Calculated properties

Formula  Symmetry  Case  observed  Method  Remark  Result
La3SnC  Pnma  -  -  DFT-r2SCAN  the magnetic order is undecided  magnetic moment 0.1 μ_B/atom
BiP9  P21  -  -  DFT-HSE06  -  calculated energy gap 2.2 eV
Ag4TiSnS6  P3  Cl on S's site  -  derived from HSE06, and from a hydrogen-like model (on r2SCAN+rVV10's band mass), and from the study of a defect (r2SCAN+rVV10, against HSE06's band edges)  -  defect formation energy of the ionised donor at the conduction band edge 0.13 eV
SrPdS2  I41/amd  -  -  G₀W₀@r2SCAN (with r2SCAN's spin-orbit coupling added)  -  calculated minimum direct band gap (G0W0+SOC) 2.07 eV; calculated minimum direct gap minus fundamental gap from G0W0 with spin-orbit coupling 0.23 eV
LiAlGe2P4  I-4  -  -  DFT-r2SCAN  -  formation energy per atom -0.4 eV atom⁻¹
Ba2ScZrO5F  P4mm  ion: H, by: interstitial, directions: 1  -  HSE06 (on a learned potential's structures, which DFT didn't relax again where its forces were small, with any size correction from that potential's own relaxations, and in HSE06's lattice)  -  hydrogen interstitial migration energy along the most favorable pathway (HSE06) 0.28 eV
PtZr8As4Te8  R-3m  -  -  DFT-r2SCAN  -  magnetic moment 0.0 μ_B/atom
CoRuP2  Pmn21  H at an interstitial site  -  DFT-r2SCAN  -  binding energy E_b of one inserted H atom -1.18 eV; lattice volume expansion due to a single hydrogen interstitial 3.5 Å³; change in total magnetic moment of the cell on adding one H atom 0.00 Bohr magnetons
TlPbHgIn5(OH)16F8  P-1  -  -  HSE06+D3  -  cell volume per atom 11 Å³/atom
BaCuAu  P63/mmc  -  -  r2SCAN+rVV10  -  formation energy per atom -0.4 eV atom⁻¹
Sr4Ca9Cd4O17  P4/mmm  -  -  DFT-HSE06  -  calculated energy gap 2.5 eV
Y2ZnTe4  Pnma  -  -  r2SCAN+rVV10  -  magnetic moment 0.0 μ_B/atom
(0001)-oriented CaSnTe2 surface  R-3m  -  -  r2SCAN+rVV10  -  E_surf 0.4 J m⁻²
(11-20)-oriented Pd3Zn23 surface  R3m  slab: large  -  RPBE  relaxed again to a volume 9% larger than its try's  RPBE E_ad(CO) -0.51 eV
Sc2FeCo5Si2  P4/mbm  -  -  DFT-r2SCAN  -  bulk elastic modulus 161 GPa
Na4Zn3S5  Pnma  -  -  DFT-r2SCAN  -  modulus of rigidity 26 GPa; elastic modulus 67 GPa
CrW2N3  Cmcm  (010) surface  -  DFT-r2SCAN  -  E_surf 2.2 J m⁻²
LiAl7O2N6  P2/m  -  -  DFT-r2SCAN  -  cell volume per atom 10 Å³/atom
CuAlSn2P4  I-4  -  -  DFT-r2SCAN  -  magnetic moment 0.0 μ_B/atom
Lu2Ru  I4/mmm  -  -  DFT-r2SCAN  -  density ρ 10.94 g/cm³; cohesive energy E_c 5.42 eV atom⁻¹; DOS(E_F) 0.375 per eV per atom
K2Sr8Te9  R-3m  -  -  DD-RSH-CAM  -  bandgap calculated with the DD-RSH-CAM functional 2.98 eV
SrNbO3  C2221  -  SrNbO3 (Pnma): volume 13.07 Å³/atom (diffraction)  DFT-r2SCAN  -  cell volume per atom 14 Å³/atom
Th2O2S  P-3m1  -  -  DFT-PBEsol  -  calculated energy gap 0.0 eV
(001)-oriented Ac3BC2N surface  Cmcm  -  -  DFT-r2SCAN  -  E_surf 0.8 J m⁻²